{"formula": "FeNiB2", "sg": "Amm2, no. 38", "case": "+1.5% shear deformation between [001] and [010]", "xc": "PBEsol", "mean nearest-neighbour distance [Å]": 1.951, "shortest bond length from Ni to its first coordination sphere [Å]": 2.069, "maximum first-shell bond length around nickel [Å]": 2.139}
{"formula": "Mn3O4", "sg": "Fdd2", "case": "-2.4% uniaxial strain along [001]", "xc": "optB88-vdW", "net spin moment [μB/atom]": 0.0, "measured": "unstrained Mn3O4 (body-centred tetragonal, I41/amd): saturation moment per atom = 0.264 μB (0 K)"}
{"formula": "Ba2TiTaO6", "sg": "P4/mmm, no. 123", "case": "-0.75% (001) biaxial strain", "xc": "vdW-DF-cx", "electronic DOS in a window of about ±0.2 eV centered on the Fermi energy [states/eV per atom]": 0.210, "elastic strain energy [meV per atom]": 1.919, "direction-averaged in-plane stress σip (positive for tension) [GPa]": -3.092}
{"formula": "Pd2Ni5", "sg": "Immm, no. 71", "xc": "MACE-MPA-0 (machine-learned potential)", "softest optical mode frequency at q = 0 (negative if unstable) [1/cm]": 78.21}
{"formula": "Ba2CrReO6", "sg": "Fm-3m", "xc": "MACE-MPA-0 (machine-learned potential)", "softest optical mode frequency at q = 0 (negative if unstable) [1/cm]": 116.0}
{"formula": "TiSiN2O", "sg": "Cc", "xc": "HSEsol", "computed smallest direct gap [eV]": 3.772}
{"formula": "Al2PAs", "sg": "R3m, no. 160", "case": "+4.5% (0001) biaxial strain, out-of-plane dimension fixed", "xc": "HSE06@PBE", "computed bandgap [eV]": 2.1}
{"formula": "Na2Se", "sg": "P6_3/mmc, no. 194", "case": "at a pressure of 0.5 GPa", "xc": "LDA", "V/N [Å^3/atom]": 21, "measured": "Na2Se (Fm-3m) at ambient pressure: volume = 26.31 Å³/atom (diffraction)"}
{"formula": "TiSiO4", "sg": "F-43m, no. 216", "case": "in the unit cell of SnSiO4", "xc": "rigid-ion Morse (force field)", "bulk elastic modulus [GPa]": 63}
{"formula": "Mo3Pd", "sg": "Pm-3m", "xc": "PBE", "remark": "doubtful", "average electron speed at the Fermi level [10⁵ m/s]": 5.684}
{"formula": "Cr2NF2Cl", "sg": "Pmmm, no. 47", "xc": "PBEsol", "net spin moment [μB/atom]": 0.7}
{"formula": "hexagonal WSi2", "xc": "PBEsol", "isotropic shear modulus μ (Hill approximation) [GPa]": 158.2, "modulus of elasticity (Hill average) [GPa]": 386.6, "elastic tensor component C11 [GPa]": 450.8, "elastic tensor component C12 [GPa]": 83.02, "elastic tensor component C13 [GPa]": 145.2, "elastic tensor component C33 [GPa]": 442.6, "measured": "WSi2 (I4/mmm): shear modulus = 204 GPa; WSi2 (tetragonal, I4/mmm): Young's modulus = 438 GPa"}
{"formula": "SnSi7", "sg": "P3m1, no. 156", "xc": "SCAN", "V/N [Å^3/atom]": 22}
{"formula": "HfO2", "sg": "Pnma, no. 62", "case": "in the unit cell of TiO2", "xc": "PBE", "mean nearest-neighbour distance [Å]": 1.964, "average Hf-site bond length (5 nearest neighbors) [Å]": 2.015}
{"formula": "Pt", "xc": "GFN1-xTB (tight binding)", "elastic tensor component C11 [GPa]": 196.5, "elastic tensor component C12 [GPa]": 192.9, "elastic tensor component C44 [GPa]": -29.87, "measured": "C11 = 346.7 GPa (single crystal, 300 K), C12 = 251 GPa (cubic, single crystal, 298 K), C44 = 76.5 GPa (single crystal, 300 K)"}
{"formula": "CsCl-type YZn", "case": "+2% (111) biaxial strain, out-of-plane dimension fixed", "xc": "LDA", "electronic DOS in a window of about ±0.2 eV centered on the Fermi energy [states/eV per atom]": 1.175, "average electron speed at the Fermi level [10⁵ m/s]": 2.809, "elastic strain energy [meV per atom]": 8.584, "direction-averaged in-plane stress σip (positive for tension) [GPa]": 3.171}
{"formula": "tetragonal perovskite PbTiO3", "xc": "r2SCAN", "remark": "doubtful: it relaxed to a cell whose proportions differ from the given one's by over 8%", "V/N [Å^3/atom]": 13, "measured": "volume = 12.68 Å³/atom (298 K, diffraction)"}
{"formula": "ZnSe", "sg": "P4/nmm", "xc": "r²SCAN+D3(BJ)", "remark": "doubtful", "length of lattice vector c [Å]": 5.345}
{"formula": "AgGaOTe", "sg": "R3m, no. 160", "case": "in the unit cell of AgGaOSe", "xc": "PBEsol", "remark": "doubtful", "average electron speed at the Fermi level [10⁵ m/s]": 6.520}
{"formula": "ScTaH2", "sg": "Pmmm, no. 47", "case": "+1.5% (001) biaxial strain, out-of-plane dimension fixed", "xc": "PBEsol", "mean nearest-neighbour distance [Å]": 1.938, "shortest bond length from Ta to its first coordination sphere [Å]": 1.915, "maximum first-shell bond length around tantalum [Å]": 1.915}
{"formula": "HfZrS4", "sg": "P-3m1", "case": "+4.5% biaxial strain in the (0001) plane", "xc": "r²SCAN+rVV10", "V/N [Å^3/atom]": 24}
{"formula": "In2AlN3", "sg": "P3m1, no. 156", "case": "-1% (0001) biaxial strain", "xc": "PBEsol+D3", "V/N [Å^3/atom]": 14}
{"formula": "AgCu2Br3", "sg": "Cmcm", "xc": "HSEsol", "computed bandgap [eV]": 2.2}
{"formula": "Mn3Pt", "sg": "P-4m2, no. 115", "case": "-2.25% (001) biaxial strain", "xc": "LDA", "net spin moment [μB/atom]": 0.0}